* Zr2CuAsP (space group P3m1), at 2.5 GPa: r²SCAN+SOC average volume per atom 17.0 Å³/atom
* FeTeCl7 (space group P1): TASK net magnetic moment μ 0.56 μ_B/atom
* beta-MoB: rSCAN electronic density of states near the Fermi level (within about 0.2 eV) 0.432 states/eV per atom, mean Fermi velocity ⟨v_F⟩ 5.910 10⁵ m/s
* Al₂Mn₂La₂C (space group C2/m), spins antiparallel between neighbouring (010) planes: BEEF-vdW (remark: doubtful: it includes the strain energy of another functional's geometry) energy difference ΔE with respect to the ferromagnetically initialised state 16.89 meV per Mn atom
* CuCo₅ (space group P-6m2): PET-OMat-S (machine-learned potential) bulk elastic modulus 168 GPa
* Co₂PdPt₂Mn (space group P4mm): HSEsol electronic density of states near the Fermi level (within about 0.2 eV) 0.341 states/eV per atom, degree of spin polarisation around E_F -35.55 %, highest spin moment of any atom 3.846 Bohr magnetons
* Pt₂NiCo (space group P-6m2): SevenNet-l3i5 (machine-learned potential) bulk elastic modulus 212 GPa
* COS (space group R3m), at 1.5 GPa: HSE06+D3 electron effective mass m* 1.32 mₑ
* BiZnSbO (space group P4/nmm): r2SCAN electronic density of states near the Fermi level (within about 0.2 eV) 0.169 states/eV per atom
* ZrHf2N (space group P4/nmm): PBEsol average volume per atom 16.9 Å³/atom
* AlCo₃Ta₂ (space group P4/mmm): PET-OMat-S (machine-learned potential) (remark: without LO-TO splitting) highest-frequency Γ mode without LO–TO splitting 330 cm⁻¹
* ZnCa₂AsSb (space group Cmc2₁): HSE06 theoretical energy band gap 1.02 eV
* SbGa₃Se₄Te₂ (space group Cm): r2SCAN ρ_calc 5.006 g cm⁻³, mean nearest-neighbour distance 2.462 angstrom, lattice constant a 13.48 angstrom, unit-cell edge length b 3.986 angstrom, c-axis length 12.96 angstrom, conventional unit cell angle β 120.8 degrees
* MnLaNP (space group P4/nmm), non-spin-polarized: r2SCAN theoretical energy band gap 0.00 eV
* C₄N₅S₃ (space group P-1), +1% [010] uniaxial strain: r²SCAN+D4 average volume per atom 13.6 Å³/atom [lab value: unstrained C4N5S3 (P-1): volume 13.91 Å³/atom (293 K, diffraction)]
* Ga₂NbHf₂ (space group P4/mbm), keeping the Ta₂NbGa₂ lattice: PET-OMat-S (machine-learned potential) G_Hill 91.79 GPa, isotropic Young's modulus in the Voigt–Reuss–Hill (VRH) scheme 238.2 GPa, elastic stiffness c11 311.8 GPa, elastic stiffness c12 140.9 GPa, elastic stiffness c13 156.2 GPa, elastic stiffness c33 243.5 GPa
* CaGe₂P₂ (space group R-3m), -1.6% equibiaxial strain in (0001): PET-MAD-S 1.6 (machine-learned potential) E(ε) − E(0) 3.863 meV atom⁻¹, half-trace of the in-plane stress tensor (compression negative) -1.955 GPa
* Pb6CdTe7 (space group I4/mmm): GFN1-xTB (tight binding) average volume per atom 30.1 Å³/atom
* LiTaO3 (space group Pm-3m): r2SCAN (remark: doubtful) reciprocal of the direction-averaged inverse hole effective mass 1.623 mₑ
* Hf₆GeSi (space group Pm-3): r2SCAN average volume per atom 19.6 Å³/atom
* TiIn₂F₆ (space group P-3m1), +2.4% [1-100] uniaxial strain: PBEsol E(ε) − E(0) -0.247 meV atom⁻¹, uniaxial stress (+ tensile, − compressive) -0.115 GPa
* Pb₂AgLiCl₆ (space group R3): MS1 (remark: doubtful) reciprocal of the direction-averaged inverse hole effective mass 6.261 mₑ
* Mo₉Ta₂ (space group C2/m): vdW-DF3-opt2 electronic density of states near the Fermi level (within about 0.4 eV) 0.538 states/eV per atom
* MnInSi (space group Pnma): r²SCAN+rVV10 (remark: doubtful) reciprocal of the direction-averaged inverse hole effective mass 3.428 mₑ
* Mg₂Pb₂SSe₃ (space group P3m1), keeping the Pb₂Cd₂SSe₃ lattice: PBEsol reciprocal of the direction-averaged inverse hole effective mass 0.599 mₑ
* SnCdNa₂Cl₆ (space group R3): WC theoretical smallest valence-to-conduction band gap at the same k-point 3.047 eV
* Sc4ZrNi5 (space group P4/mmm): PBEsol average volume per atom 15.4 Å³/atom
* HfSn3S6Se2 (space group P3m1), +3% biaxial strain in the (10-10) plane, other dimensions held: HSE03 theoretical smallest valence-to-conduction band gap at the same k-point 1.567 eV
* Pt2CoNiAl4 (space group P4mm): r2SCAN formation energy -0.78 eV/atom
* Sn₆CuLa₂ (space group Amm2): r2SCAN lattice constant a 4.550 angstrom, unit-cell edge length b 4.497 angstrom, c-axis length 23.82 angstrom, ρ_calc 7.181 g cm⁻³, mean nearest-neighbour distance 2.846 angstrom, d_min(Cu–first shell) 2.514 angstrom
* HfTa₂SiC₄ (space group P3m1), keeping the Ta₂TiSiC₄ lattice: PBEsol bulk elastic modulus 229 GPa
* HfPbO₃ (space group P4mm): r2SCAN lattice constant a 4.111 angstrom, c-axis length 4.183 angstrom, ρ_calc 10.19 g cm⁻³, mean nearest-neighbour distance 2.138 angstrom, minimum nearest-neighbour distance for Pb 2.581 angstrom